Na3YO4H2 in #166 by r²SCAN -> volume per atom 11.2 A^3/atom
HgZn3S4 in I-42m by r2SCAN+rVV10 -> volume per atom 20.7 A^3/atom
B2 AlRh by PBE -> volume per atom 13.5 A^3/atom
AcLiTe2 in #166 by r2SCAN+rVV10 -> volume per atom 33.7 A^3/atom
K2SiP2 in #72 by r2SCAN+rVV10 -> volume per atom 26.6 A^3/atom
B2 NaF by r²SCAN -> volume per atom 10.9 A^3/atom; vs experiment: NaF (Fm-3m): volume = 12.44 Å³/atom (303 K, diffraction)
Mo2Rb2O7 in #15 by r²SCAN -> volume per atom 19.5 A^3/atom; vs experiment: Mo2Rb2O7 (Ama2): volume = 17.76 Å³/atom (293 K, diffraction)
ZrAs2O7 in P21/c by r²SCAN -> volume per atom 16.0 A^3/atom
Ba3Al2Ge2 in Immm by r2SCAN+rVV10 -> volume per atom 31.6 A^3/atom
CdPb3F8 in #221 by r²SCAN -> volume per atom 16.1 A^3/atom
PtNiO4 in #10 by r2SCAN+rVV10 -> volume per atom 10.6 A^3/atom
InAcGe in #109 by r²SCAN -> volume per atom 28.9 A^3/atom
TaGa2LiO6 in #146 by r²SCAN -> volume per atom 10.1 A^3/atom
PbSbF9 in R-3 by optB86b-vdW -> volume per atom 14.0 A^3/atom
PtSrBa in #216 by r2SCAN+rVV10 -> volume per atom 34.9 A^3/atom
Ta4MgLi12O17 in #87 by r2SCAN+rVV10 -> volume per atom 8.9 A^3/atom
BiLa2I2 in #164 by vdW-DF-cx -> volume per atom 39.1 A^3/atom
Tl4CdPt3Rb2 in #191 by r²SCAN -> volume per atom 37.3 A^3/atom
VZnLiS4 in #82 by r2SCAN+rVV10 -> volume per atom 21.6 A^3/atom
LaTlTe4 in #125 by r2SCAN+rVV10 -> volume per atom 34.8 A^3/atom
LaIrSn in P-62m by r²SCAN -> volume per atom 23.1 A^3/atom
Ni3Sb2Se2 in C2/m by r²SCAN -> volume per atom 17.9 A^3/atom
Pt2CuZn in I4/mmm by r²SCAN -> volume per atom 13.8 A^3/atom
MgKCl3 in #62 by r2SCAN+rVV10 -> volume per atom 24.8 A^3/atom
PbAc2Sb in #166 by r²SCAN -> volume per atom 40.1 A^3/atom
Al2CaSe4 in #66 by r²SCAN -> volume per atom 25.4 A^3/atom
WO2Cl2 in #9 by r2SCAN+rVV10 -> volume per atom 20.6 A^3/atom
ZrNd2C2Se in #194 by r²SCAN -> volume per atom 19.1 A^3/atom
Ac4As4O13 in #1 by r²SCAN -> volume per atom 16.0 A^3/atom
Sn2Rh in #64 by r²SCAN -> volume per atom 20.5 A^3/atom; vs experiment: Sn2Rh (I4/mcm): volume = 19.37 Å³/atom (diffraction)
Cu2Ca3Si2 in #12 by r²SCAN -> volume per atom 22.5 A^3/atom
ZnNa2O2 in #60 by r²SCAN -> volume per atom 12.9 A^3/atom